Simulation summary

1. CdAl₄As₄S (R3m): HSE calculated widest gap near the Fermi level 2.273 eV, calculated gap between filled and empty levels 2.273 eV
2. SrYCuS₃ (P2₁/m): AM05 calculated widest gap near the Fermi level 0.731 eV, calculated gap between filled and empty levels 0.731 eV
3. ScCrS₃ (R3̄), Ca_Sc, 1/6 substitution: HSE calculated widest gap near the Fermi level 1.565 eV, calculated gap between filled and empty levels 0.034 eV, net spin moment of the cell 17 μB, largest spin moment on one atom 3.037 μB
4. ordered Sb₂S₀.₅Te₂.₅ (Pm), Bi_Te (site 5 of 5), 5% Bi doping: HSE06+D3(BJ) calculated widest gap near the Fermi level 0.266 eV, calculated gap between filled and empty levels 0.000 eV
5. Co₃Se₄O₁₀Cl₂ (C2/m), In_Co (site 1 of 2), 1/6 substitution: HISS (remark: doubtful) calculated widest gap near the Fermi level 2.402 eV
6. CdZn₃S₂Se₂ (P4̄m2), N_S, 1/8 substitution: r²SCAN+D3(BJ) calculated widest gap near the Fermi level 1.690 eV, calculated gap between filled and empty levels 0.000 eV
7. M'-YTaO₄, Nb_Y, 1/4 substitution: DD-RSH-CAM calculated widest gap near the Fermi level 3.238 eV, calculated gap between filled and empty levels 3.075 eV, net spin moment of the cell 2 μB, largest spin moment on one atom 1.579 μB [experiment: YTaO4 (P2/c): optical gap 5.1 eV (at an unstated temperature, from absorption and luminescence, on a powder)]
8. USb₂O₆ (C2/m), neutral Vac_O (next to 1 U), 36-atom supercell: rVV10 calculated widest gap near the Fermi level 1.119 eV, calculated gap between filled and empty levels 0.000 eV
9. ZrMo₂O₈ (C2/m), W_Mo, 1/8 substitution: DD-RSH-CAM (remark: doubtful: the cells may differ in a second way, such as a distortion that only some of them made, so their differences needn't come from the stated change) calculated widest gap near the Fermi level 5.846 eV, calculated gap between filled and empty levels 5.846 eV
10. RbLiCrO₄ (P31c), Cl_O (5-fold site), 1/24 substitution: RS-DDH (remark: doubtful: the run may have ended in a false, metastable or unconverged electronic or spin state) calculated widest gap near the Fermi level 3.386 eV, calculated gap between filled and empty levels 0.000 eV
11. Ga₂Al₂BAs₅ (R3m), Si_Al (site 2 of 2), 1/8 substitution: GGA-PBEsol calculated widest gap near the Fermi level 0.310 eV, calculated gap between filled and empty levels 0.000 eV
12. mullite-type Bi₂Al₄O₉: DD-r²SCANH calculated widest gap near the Fermi level 5.263 eV, calculated gap between filled and empty levels 5.263 eV
13. In2AlN3 (P3m1): LDA calculated widest gap near the Fermi level 0.390 eV, calculated gap between filled and empty levels 0.390 eV
14. SrMn₂Sb₂ (P3̄m1), Ge_Sb, 1/12 substitution: HSE calculated widest gap near the Fermi level 0.518 eV, calculated gap between filled and empty levels 0.000 eV
15. Ga₂AlBAs₄ (R3m), neutral Vac_Al, 72-atom supercell: HSE calculated widest gap near the Fermi level 0.536 eV, calculated gap between filled and empty levels 0.000 eV
16. CdZnSeTe (I2₁2₁2₁), neutral Vac_Se (site 1 of 2), 32-atom supercell: DD-r²SCANH calculated widest gap near the Fermi level 1.783 eV, calculated gap between filled and empty levels 1.783 eV
17. Mg6W3O14N (Cm), middle pair: HSE calculated widest gap near the Fermi level 3.127 eV, calculated gap between filled and empty levels 3.127 eV
18. CaH2F4 (Fddd): DD-PBE0 calculated widest gap near the Fermi level 13.59 eV, calculated gap between filled and empty levels 13.59 eV
19. Pb₃S₂Te (P1̄): GGA-PBEsol calculated widest gap near the Fermi level 0.389 eV, calculated gap between filled and empty levels 0.389 eV
20. La₃BiO₆ (R3̄): BEEF-vdW calculated widest gap near the Fermi level 2.893 eV, calculated gap between filled and empty levels 2.893 eV
21. CdP2 (Pna21), Au substituting for Cd, 12.5% Au: HSE calculated widest gap near the Fermi level 1.874 eV, calculated gap between filled and empty levels 0.000 eV [experiment: undoped CdP2 (phase not stated): band gap 2.02 eV]
22. Cd6S2SeTe3 (P3m1), neutral S vacancy (site 2 of 2), 36-atom cell: B3LYP calculated widest gap near the Fermi level 1.196 eV, calculated gap between filled and empty levels 1.196 eV
23. CdSnAs₂ (P4̄m2): HSEsol calculated widest gap near the Fermi level 0.235 eV, calculated gap between filled and empty levels 0.235 eV [experiment: CdSnAs2 (I-42d): band gap 0.26 eV]
24. LaZrNO2 (Pnma), neutral N interstitial, 40-atom cell: HSE calculated widest gap near the Fermi level 2.116 eV, calculated gap between filled and empty levels 2.116 eV, net spin moment of the cell 1 μB, largest spin moment on one atom 0.230 μB [experiment: undoped LaZrNO2 (Pnma): band gap 2.8 eV]
25. InGa₄AlP₆ (Pmm2), neutral Al_Ga (site 4 of 4), 24-atom supercell: HSE calculated widest gap near the Fermi level 2.167 eV, calculated gap between filled and empty levels 2.167 eV
26. ordered In₀.₇₅Al₀.₂₅N (Pc): r²SCAN+D4 calculated widest gap near the Fermi level 0.835 eV, calculated gap between filled and empty levels 0.835 eV
27. CuTa₂O₆ (Imm2), Nb_Ta, 1/8 substitution: r²SCAN+rVV10 (remark: doubtful) calculated widest gap near the Fermi level 1.557 eV [experiment: undoped CuTa2O6 (phase not stated): band gap 2.4 eV]
28. Ga₃Al₂N₄P (Cm), neutral P_Ga (site 3 of 3), 30-atom supercell: r²SCAN-L calculated widest gap near the Fermi level 0.926 eV, calculated gap between filled and empty levels 0.926 eV
29. Ba2CaCr2O6 (I4/mmm), neutral O vacancy (next to 1 Cr), 44-atom cell: HSE (remark: doubtful: the moment doesn't fit the electron count, so bands are partly filled on this k-mesh) calculated widest gap near the Fermi level 1.119 eV, calculated gap between filled and empty levels 0.000 eV, net spin moment of the cell 24.5 μB, largest spin moment on one atom 3.368 μB
30. CaZn₇O₈ (P3m1), Hg_Zn (site 3 of 3), 7.14% Hg doping: HSE calculated widest gap near the Fermi level 2.139 eV, calculated gap between filled and empty levels 2.139 eV
31. Cs₂Al₂P₂O₉ (P1̄): HSE calculated widest gap near the Fermi level 6.687 eV, calculated gap between filled and empty levels 6.687 eV
32. Cu₂ZnSnSSe₃ (P1), Br_S, 1/4 substitution: SCAN+rVV10 calculated widest gap near the Fermi level 0.324 eV, calculated gap between filled and empty levels 0.000 eV [experiment: Cu2ZnSn(S0.25Se0.75)4 (alloy, kesterite, I-4): optical gap 1.1 eV (film, solar cell absorber, S/(S+Se) ratio by EDS, external quantum efficiency)]